According to HSE, type-II clathrate Na$_{3}$Si$_{17}$ has a formation energy per atom of 0.03 eV atom⁻¹.
In the lab, Bi12O20Si (I23) shows a C44 of 24.7 GPa. According to BEEF-vdW, sillenite-type Bi$_{12}$O$_{20}$Si has a C$_{33}$ of 104 GPa, a C$_{44}$ of 19.2 GPa and a C$_{66}$ of 19.2 GPa.
According to HSEsol, SrBi2Nb2O9 (space group Cmc21) (remark: the highest polar mode's) has a long-wavelength transverse optical (TO) phonon frequency of 921 cm-1.
As measured, O4Os (C2) has a volume of 16.43 Å³/atom (diffraction). According to B3LYP, monoclinic O$_{4}$Os (space group C2/c, no. 15) (remark: it relaxed far from the starting structure) has a volume per atom of 26.5 A^3/atom.
At the GGA-PBE level, KH3Se2O6 (space group Pbcn) shows a volume per atom of 14.9 A^3/atom.
At the r²SCAN+U, with HSE06's ε∞ level, mcconnellite (CrCuO$_{2}$) (remark: the highest polar mode's) shows a long-wavelength transverse optical (TO) phonon frequency of 693 cm-1.
In the lab, K3SbS4 (Cmc21) shows a highest zone-centre phonon of 390 cm⁻¹ (powder, Raman). At the PBEsol, harmonic, on the crystal relaxed again in that level, K3SbS4 (space group Cmc21) (remark: without LO-TO splitting) shows a highest phonon wavenumber at q = 0 (without LO–TO splitting) of 369 cm-1.
According to GGA-PBEsol, eta-Ni$_{3}$Ti (space group P6$_{3}$/mmc, no. 194) has a shear modulus (isotropic average) of 110 GPa, a polycrystalline Young's modulus E of 283 GPa, an isotropic Poisson ratio ν of 0.283, a C$_{11}$ of 377 GPa, a C$_{12}$ of 149 GPa and a C$_{13}$ of 125 GPa.
At the HSEsol level, 1T-S$_{2}$Zr (space group P$\bar{3}$m1, no. 164) shows a NAC-corrected ω$_{max}$ at Γ of 363 cm-1.
At the vdW-DF3-opt2 level, InBr3 (space group C2/m) shows a calculated band gap E$_{g}$ of 2.19 eV.
According to BEEF-vdW, AsCV$_{2}$ MAX phase has a formation energy per atom of -0.49 eV atom⁻¹.
According to LAK, RuB2-type B$_{2}$Os has a formation energy per atom of -0.21 eV atom⁻¹.
In experiments on O4RuSr2 (I4/mmm), the volume is 13.64 Å³/atom (diffraction). At the HSE06+D3 level, K2NiF4-type O$_{4}$RuSr$_{2}$ shows a volume per atom of 13.3 A^3/atom.
Experiment gives AuIn2 (Fm-3m) a = 6.51 Å (CaF2 type). At the optB86b-vdW level, blue gold (AuIn$_{2}$) shows a cell parameter a of 6.620 Å.
According to revPBE, hexagonal Si$_{2}$V has a spin contribution to the V magnetic moment of 0.00 μB.
In experiments on Bi2Cl3Cs3I6 (P-3m1), a = 8.244, c = 10.034 Å (trigonal layered <111> halide perovskite, 300 K, synchrotron powder XRD refinement). At the vdW-DF2 level, trigonal Bi$_{2}$Cl$_{3}$Cs$_{3}$I$_{6}$ (space group P$\bar{3}$m1, no. 164) shows a cell parameter a of 8.514 Å and a c-axis lattice parameter of 10.309 Å.
Measurements on DyNiSb (F-43m) find a volume of 20.92 Å³/atom (diffraction). According to DFT-LDA, half-Heusler DyNiSb has a volume per atom of 19.8 A^3/atom.
According to HSE, rhombohedral CoO$_{3}$Ti (space group R$\bar{3}$, no. 148) (crystal structure from r2SCAN with D4 dispersion) (remark: on the structure from r²SCAN+D4, of the electrons alone, at long wavelengths) has an index of refraction of 2.29 and an optical birefringence of 0.176.
Experiment gives HoO4P (I41/amd) a = 6.877, c = 6.018 Å (diffraction). According to vdW-DF-cx, xenotime HoO$_{4}$P has a cell parameter a of 6.861 Å and a c-axis lattice parameter of 6.002 Å.
In experiments on Al2Yb (Fd-3m), a = 7.884 Å (powder XRD). According to GGA-PBEsol, cubic Laves phase Al$_{2}$Yb has a cell parameter a of 7.787 Å.
In the lab, FeSi (P213) shows a shear modulus of 116.5 GPa (ultrasonic interferometry with synchrotron X-rays), a Young's modulus of 310 GPa, a C11 of 316.7 GPa (single crystal, 300 K) and a C12 of 112.9 GPa (single crystal, 292.8 K, ultrasonic pulse-echo). At the rev-vdW-DF2 level, epsilon-FeSi (space group P213) shows a shear modulus (isotropic average) of 143 GPa, a polycrystalline Young's modulus E of 353 GPa, an isotropic Poisson ratio ν of 0.233, a C$_{11}$ of 386 GPa, a C$_{12}$ of 137 GPa and a C$_{13}$ of 137 GPa.
When LaCoGe3 (I4mm) is measured, a = 4.351, c = 9.872 Å (tetragonal BaNiSn3 type, 300 K, powder X-ray diffraction). At the vdW-DF2 level, LaCoGe3 (space group I4mm) shows a cell parameter a of 4.531 Å and a c-axis lattice parameter of 10.263 Å.
At the AM05 level, RbClO3 (space group R3m) (remark: it relaxed far from the starting structure; without LO-TO splitting) shows a highest phonon wavenumber at q = 0 (without LO–TO splitting) of 938 cm-1.
Experimentally, NU (Fm-3m) has a formation enthalpy of -290.8 kJ/mol (298 K). At the HSE06+D3 level, cubic NU shows a formation energy per atom of -1.57 eV atom⁻¹.